Computed values

- pyrochlore In2O7Ru2: r2SCAN volumetric mass density 7.25 g cm⁻³, energy above the convex hull of competing phases 49 meV atom⁻¹, cohesive energy E_c 4.83 eV per atom
- BaO8Y5 in #31: r2SCAN calculated energy band gap 0.0 eV
- La3As2Se in Immm, (010) surface: r2SCAN CO adsorption energy ΔE_ads in the molecular state from r2SCAN -0.88 eV
- magnesium niobate (10-12) in #147: r2SCAN (remark: perhaps lowered by a distortion) surface energy per unit area 0.7 J/m²
- Ba2Ca2CsH5S6Sr4 in #139: r²SCAN0 volume 24 Å³ per atom
- Lu3Pd4Y4 in #127: r2SCAN E_form -0.6 eV per atom
- yttrium amide in #148: HSE06 calculated energy band gap 4.5 eV
- ZnAlPSe in Pmn21: HSE06 calculated smallest direct band-gap energy E_g,dir 2.84 eV, calculated band gap with SOC 2.77 eV
- BaO5RaW in #62: r2SCAN E_form -2.9 eV per atom
- CsSc2Te2 in #139: r2SCAN K_0 26 GPa
- Al2MgPt2 (114) in #139: PBEsol work function φ 4.2 eV
- Cl10Cr2F2KTl3V2 (010) in #1: r2SCAN surface energy per unit area 0.1 J/m²
- post-perovskite calcium iridate: r2SCAN volume 11 Å³ per atom; vs expt.: volume 11.29 Å³/atom (2 K, diffraction)
- Rb2Cu2ZrTe4 in C222, (010) surface: r²SCAN+rVV10 surface energy per unit area 0.4 J/m²
- InS9Sc8Se3 in #164: r2SCAN magnetic moment per atom 0.0 Bohr magnetons per atom
- InMg5Pt in #123: r2SCAN shear modulus 33 GPa, Young modulus 83 GPa